Calculations on Cu2Al3 (P-3m1) with WC yield a calculated VBM–CBM gap of 0.0 eV.
Calculations on Nb4Mn3Fe (Pmmm) with PBEsol+DMFT yield a calculated VBM–CBM gap of 0.0 eV.
Calculations on a sheet of SnZnS2 (two layers, turned 180°, S over a hollow) with HISS yield a calculated VBM–CBM gap of 0.0 eV.
Calculations on ordered Hf0.5Zr0.5NiAuSi2 (P-4m2) (1 + 1 superlattice) with HSE06 yield a calculated VBM–CBM gap of 0.0 eV.
With vdW-DF-cx, we obtain for Sc6In2CN (P4/mmm) (2 + 2 superlattice) a calculated VBM–CBM gap of 0.0 eV.
Calculations on ScAlTe3 (Imm2) (1 + 1 superlattice) with HSE06 yield a calculated VBM–CBM gap of 2.2 eV.
With r²SCAN, we obtain for Ir2GaSn (P-6m2) a calculated VBM–CBM gap of 0.0 eV.
Calculations on CsRbAgCuTe2 (P3m1) (1 + 1 superlattice) with TPSSh yield a calculated VBM–CBM gap of 1.1 eV.
Calculations on InBiTe2 (R-3m) with PBEsol yield a calculated VBM–CBM gap of 0.0 eV.
With M08-HX, we obtain for Rb4CuAgP2 (Amm2) (2 + 2 superlattice) a calculated VBM–CBM gap of 3.3 eV.
With HSE06, we obtain for Ba2ScBiN6 (P4/mmm) (2 + 2 superlattice) a calculated VBM–CBM gap of 0.0 eV.
With DD-RSH-CAM+SOC, we obtain for ordered Zr0.5Ti0.5O2 (Pmmm) (1 + 1 superlattice) a calculated VBM–CBM gap of 4.5 eV. Experiment gives Zr0.5Ti0.5O2 (alloy, Pbcn) a band gap of 3.65 eV (diffuse reflectance at room temperature).